Simulation summary

MACE-MPA-0 (machine-learned potential) gives YGa₂ in P6/mmm (+3% strain applied along the [0001] axis) a lowest optical phonon at the zone centre (negative if imaginary) of 27.68 cm⁻¹.
r2SCAN gives GaAl₄P₅ in Imm2 (-0.5% strain applied along the [010] axis) (remark: doubtful) an electron effective mass of 0.33 electron masses.
rev-vdW-DF2 gives WMoS3Se in P3m1 (+1.6% biaxial strain in the (0001) plane, other dimensions held) an energy relative to the unstrained cell of 8.090 meV/atom and a mean in-plane stress, positive in tension of 4.189 GPa.
PBE predicts that PbLi₂Sn in Fm3̄m has a density of 6.522 g/cm³, a mean distance to the nearest neighbour of 3.040 Å, a lattice constant a of 7.021 Å and a mean distance from the Pb site to its 8 nearest neighbours of 3.040 Å.
HSE06@PBE gives zinc sulfate in I4̄ a theoretical band gap of 6.45 eV.
PET-MAD-S 1.6 (machine-learned potential) gives gallium antimonide a formation energy of -0.24 eV per atom. Experimentally, it has a formation enthalpy of -41.8 kJ/mol (298 K).
PBEsol predicts that Sn3Sb2 in Pn-3m has a volume of 35.1 Å³ per atom.
GFN1-xTB (tight binding) gives h-BN in P63/mmc (+1% uniaxial strain along [1-100]) a theoretical smallest direct gap of 3.320 eV. Experiment gives BN (hexagonal (layered), P63/mmc) a smallest direct gap of 6.42 eV (film, 300 K, photocurrent excitation spectroscopy).